First-principles data

We ran rVV10 on rhombohedral Sb2Te3 in R-3m (remark: without LO-TO splitting) and found that its ω_max(Γ) is 155 cm^-1. As measured, it has a highest zone-centre phonon of 165 cm⁻¹ (rhombohedral, Raman spectroscopy).
When Fe5 Ga2 Ni1 in #139 (biaxially strained by -2% in the (100) plane) is calculated with optB86b-vdW, the theoretical bandgap is 0.00 eV.
We ran DFT (LDA) on As2 Cd1 in #98 (under uniaxial strain of -0.8% in the [110] direction) (remark: doubtful: the gap is so narrow that the bands may be crossed or inverted) and found that its theoretical bandgap is 0.09 eV. When unstrained As2 Cd1 (I4122) is measured, the band gap is 0.99 eV (300 K, optical absorption).
We ran optPBE-vdW on As1 K1 Li1 Na1 S4 in #82 and found that its volume per atom is 24.4 Å³/atom.
When Ag1 Au1 Ba2 in #156 is calculated with hybrid DFT (HSE06) (remark: doubtful: it includes the strain energy of another functional's geometry), the formation energy is -0.31 eV per atom.
We ran DFT (r2SCAN) on C2 Si1 Ta1 in #31 and found that its calculated density is 7.966 g/cm3, its mean nearest-neighbour distance is 1.935 Å, its a-axis lattice constant is 3.189 Å, its lattice parameter b is 6.790 Å, its c-axis length is 4.487 Å and its average distance from the Ta site to its 4 nearest neighbors is 2.096 Å.
We ran OFR2 on Au1 In4 Ni1 in #123 (remark: doubtful: the cell and its end members may not have kept one structure) and found that its alloy formation enthalpy from the Fm-3m parent compounds AuIn2 and NiIn2 is 1.573 meV atom⁻¹.
When Au1 Cu1 Zn2 in #123 is calculated with hybrid DFT (HSE06) (remark: doubtful: it includes the strain energy of another functional's geometry), the formation energy is -0.18 eV per atom.